Computed values

| crystal | space group | case | method | remark | result | experiment |
|---|---|---|---|---|---|---|
| BaFe2Al9 | P6/mmm | -1.5% biaxial strain in the (0001) plane, other dimensions held | PET-MAD-S 1.6 (machine-learned potential) | - | E_strained − E_unstrained 4.906 meV per atom; mean in-plane stress σ_∥ (positive = tensile) -3.007 GPa | - |
| rutile SnO2 | P42/mnm | - | DFT-HSE06 | - | calculated E_g 2.4 eV | band gap = 3.6 eV (tetragonal) |
| CoCuNiO4 | Pnma, no. 62 | - | DFT-r2SCAN | - | calculated band gap on the k-point mesh, which may exceed the true gap (0 if below 0.1 eV) 0.00 eV | - |
| RhRu2Al6 | C2/m | at 15 GPa | TPSS | - | mean atomic volume 15 Å³ per atom | - |
| Co3PtSi2V2 | Pm, no. 6 | - | PET-OMat-S (machine-learned potential) | without LO-TO splitting | highest Γ-point phonon frequency 361 cm-1 | - |
| ordered InAs0.75Sb0.25 | Pc, no. 7 | - | DFT-PBE | doubtful: it includes the strain energy of another functional's geometry | ΔE_f -0.2 eV per atom | - |
| AlGa3O6 | R3 | - | PBE+D3 | - | m_h* (harmonic average over directions) 1.520 mₑ | - |
| CuO4Sn3 | P4mm, no. 99 | pressurized to 3 GPa | r2SCAN+rVV10 | - | lattice parameter a 3.778 Å; c-axis lattice parameter 8.505 Å; ρ 6.617 g cm⁻³; average nearest-neighbour interatomic distance 2.103 Å; d_min(O–first shell) 1.928 Å; longest center-to-vertex distance in the O coordination polyhedron 2.223 Å | - |
| Bi4Er3Ho9Mn2 | Pm, no. 6 | - | DFT-PBE | - | ΔE_f -0.4 eV per atom | - |
| Ag3Ni | Pmm2, no. 25 | - | EAM (force field) | - | bulk elastic modulus 113 GPa | - |
| Bi4GeTe7 | P-3m1, no. 164 | - | vdW-DF-cx | - | ΔE_f -0.2 eV per atom | formation enthalpy = -231.7 kJ/mol (powder, 298 K, EMF of concentration cells) |
| MgCdAlGa3O8 | R3m | - | DFT-PBEsol | - | calculated E_g 2.5 eV | - |
| ordered Cd0.5Zn0.5S | P-4m2, no. 115 | - | PET-OMAD-S (machine-learned potential) | - | lowest zone-centre optic mode frequency (negative when imaginary) 69.72 cm-1 | - |
| wurtzite gallium monoarsenide | - | - | DFT-PBEsol | - | G_VRH 41.03 GPa; modulus of elasticity (Hill average) 103.2 GPa; c11 131.3 GPa; c12 47.24 GPa; c13 31.94 GPa | GaAs (F-43m): shear modulus = 46.6 GPa, Young's modulus = 117 GPa |
| Bi2CuLiS6 | R3, no. 146 | ε_biax = -1.2% in the (0001) plane | revPBE | - | density of electronic states g(E) within roughly 0.2 eV on either side of the Fermi level 0.688 states/eV per atom | - |
| GeO7SiY2 | Cm, no. 8 | uniaxially strained by +1.5% along [001] | DFT-PBE | - | mean atomic volume 14 Å³ per atom | - |
| BaBrNSr | R3m, no. 160 | ε = +2.4% along [0001], all other strain components zero | DFT-PBEsol | - | calculated min. direct gap 1.601 eV | - |
| aluminium nitride (AlN) | - | - | PBE+D3 | - | calculated min. direct gap 4.180 eV | band gap = 6.2 eV (2H, 300 K) |
| O6PbRu2Sn | P4/mmm, no. 123 | - | BLYP | doubtful: it includes the strain energy of another functional's geometry | ΔE_f -0.9 eV per atom | - |
| Hf2Mg4N8SiSn | P1, no. 1 | - | SevenNet-0+D3(BJ) (machine-learned potential) | - | ΔE_f -1.2 eV per atom | - |
| CoIr2 | P-3m1, no. 164 | ε_biax = +3% in the (0001) plane | DFT-PBEsol | - | strain component in the direction normal to (0001) -1.487 % | - |
| Co2Fe3Rh | Pmma, no. 51 | uniaxially strained by +1.6% along [001] | DFT-PBE | - | magnetic moment 2.2 μB/atom | - |
| rutile HfO2 | P42/mnm | +3.6% uniaxial strain along [100] | HSEsol | - | calculated E_g 5.5 eV | unstrained HfO2 (amorphous): band gap = 5.7 eV (electron energy loss spectroscopy) |
| FePdPt | Imm2, no. 44 | - | PBE+rVV10L | - | magnetic moment 1.2 μB/atom | - |
| 2H-elemental silicon | - | (0001) biaxial strain, ε_∥ = +3.6%, ε_⊥ = 0 | DFT (LDA) | - | E_strained − E_unstrained 36.24 meV per atom; mean in-plane stress σ_∥ (positive = tensile) 7.586 GPa | - |
| hexagonal Laves phase Al2Hf | - | ε_biax = +2% in the (0001) plane | DFT-r2SCAN | - | mean in-plane stress σ_∥ (positive = tensile) 5.355 GPa | - |
| AlIn2N4Sc | I-4, no. 82 | - | DFT-r2SCAN | - | conduction-band effective mass 0.32 mₑ | - |
| Ag3Au5 | I4/mmm, no. 139 | - | SevenNet-l3i5 (machine-learned potential) | - | bulk elastic modulus 120 GPa | - |
| ordered Mg0.5Zn0.5O | P3m1, no. 156 | - | HSE06@PBE | - | calculated E_g 3.4 eV | Mg0.5Zn0.5O (alloy): band gap = 4.5 eV (film) |
| vanadium(II) sulfide (VS) | P-6m2, no. 187 | - | DFT-r2SCAN | - | mean atomic volume 13 Å³ per atom | VS (P63/mmc): volume = 14.21 Å³/atom (diffraction) |
| ScTaSbP | P-6m2 | -1.2% uniaxial strain along [1-100] | DFT-PBEsol | - | mean atomic volume 19 Å³ per atom | - |
| Ge2Sc2Te5 | R3m, no. 160 | pressurized to 1.5 GPa | rev-vdW-DF2 | - | lattice parameter a 4.042 Å; c-axis lattice parameter 52.65 Å; ρ 5.838 g cm⁻³; average nearest-neighbour interatomic distance 2.826 Å; d_min(Te–first shell) 2.769 Å; longest center-to-vertex distance in the Te coordination polyhedron 2.990 Å | - |